Calculated properties

crystal	space group	system	theory	remark	result	experiment
triclinic CuSnF6	P-1, No. 2	ε_[010] = -1.5%, uniaxial	hybrid DFT (HSE06)	-	theoretical band gap 4.31 eV	-
tetragonal Mg2CdZnSe4	P-4m2, No. 115	-1% equibiaxial strain in (110)	MACE-MPA-0 (machine-learned potential)	-	ΔE vs. the undeformed cell 0.838 meV/atom; direction-averaged in-plane stress σ_ip (positive for tension) -0.501 GPa	-
monoclinic BaPAs	P21/m, No. 11	-	rev-vdW-DF2	-	cell volume per atom 28.1 Å³ per atom	-
tetragonal SrC2	I4/mmm	+1% biaxial strain in the (100) plane	DFT (LDA)	-	cell volume per atom 18.0 Å³ per atom	unstrained SrC2 (I4/mmm): volume = 19.09 Å³/atom (diffraction)
orthorhombic Mg5Se3Te2	Imm2, No. 44	-	DD-RSH-CAM	-	theoretical band gap 3.36 eV	-
Ru4RhAl5	P4/mmm	-	DFT (PBEsol)	-	second-order elastic constant C33 350.4 GPa; second-order elastic constant C44 129.2 GPa; Poisson's ratio (Voigt–Reuss–Hill average) 0.276; longitudinal sound velocity v_l (polycrystalline) 6.776 km/s; speed of sound (shear waves, polycrystal) 3.767 km/s; Debye temperature Θ_D from the average sound velocity 529.1 K	-
monoclinic CdHgZn2S4	Cm, No. 8	pressurized to 2 GPa	DFT (r2SCAN)	-	lowest Γ-point phonon frequency excluding acoustic modes (imaginary reported as negative) 22.50 cm⁻¹	-
rhombohedral CaHfSb2	R3m, No. 160	lattice fixed to that of CaTiSb2	DFT (r2SCAN)	-	density of electronic states g(E) within roughly 0.2 eV on either side of the Fermi level 0.231 states/eV per atom; average Fermi velocity 6.054 10⁵ m/s	-
cubic CrRu3	Pm-3m, No. 221	-	RPA@PBEsol	doubtful: it includes the strain energy of another functional's geometry	ΔH_f 0.08 eV atom⁻¹	-
tetragonal Fe8Ga	I4/mmm, No. 139	-	DFT (PBEsol)	-	speed of sound (shear waves, polycrystal) 3.366 km/s; Debye temperature Θ_D from the average sound velocity 501.2 K	-
beta-Ge3N4	P63/m, No. 176	biaxially strained by -3% in the (10-10) plane, cell otherwise fixed	DFT (r2SCAN)	-	average nearest-neighbour interatomic distance 1.798 Å; shortest N–X distance (X in the first shell) 1.794 Å; longest N bond length in the first coordination shell 1.820 Å	-
tetragonal Au3ZnAl2	P4/mmm, No. 123	-	MACE-MPA-0 (machine-learned potential)	-	lowest Γ-point phonon frequency excluding acoustic modes (imaginary reported as negative) 35.03 cm⁻¹	-
tetragonal CsRbCaH4	I4mm, No. 107	-	PBEsol+D3(BJ)	-	lowest Γ-point phonon frequency excluding acoustic modes (imaginary reported as negative) 57.56 cm⁻¹; orientationally averaged electronic relative permittivity ε_r,∞ 3.366; static refractive index n(0) averaged over directions 1.835; double refraction (n_e − n_o) -0.013	-
cubic TiAuGa	F-43m, No. 216	-3.6% equibiaxial strain in (001)	PBEsol+SOC	-	theoretical band gap 0.29 eV	-
Nb2GaC MAX phase	-	+1.5% equibiaxial strain in (0001)	DFT (r2SCAN)	without LO-TO splitting	highest Γ-point phonon frequency 615 cm⁻¹	-
tetragonal Cs2NaAlBr5F	I4mm, No. 107	-	DFT (PBEsol)	-	cell volume per atom 29.0 Å³ per atom	-
hexagonal NbZrCGe	P-6m2, No. 187	-	TM	-	cell volume per atom 15.1 Å³ per atom	-
AgGaCl4	I-4	-	hybrid DFT (HSE06)	-	theoretical band gap 4.96 eV	-
cubic AlRuPdIn	F-43m, No. 216	-	PET-OMat-S (machine-learned potential)	-	lowest Γ-point phonon frequency excluding acoustic modes (imaginary reported as negative) 146.1 cm⁻¹	-
monoclinic YSeO3F	P21/m, No. 11	-	HISS	-	theoretical band gap 6.29 eV	-
rhombohedral In7PAs6	R3m, No. 160	-	hybrid DFT (HSE06)	-	theoretical band gap 0.49 eV	-
InGaAsSb	P-4m2	-	SOGGA11-X	-	cell volume per atom 28.9 Å³ per atom	-
Ni6SnSb	P-6m2	-	DFT (LDA)	-	ΔH_f -0.13 eV atom⁻¹	-
monoclinic Li2ThSnSe4	P2/m, No. 10	-	DFT (r2SCAN)	doubtful	hole effective mass (harmonic mean over directions) 0.574 mₑ	-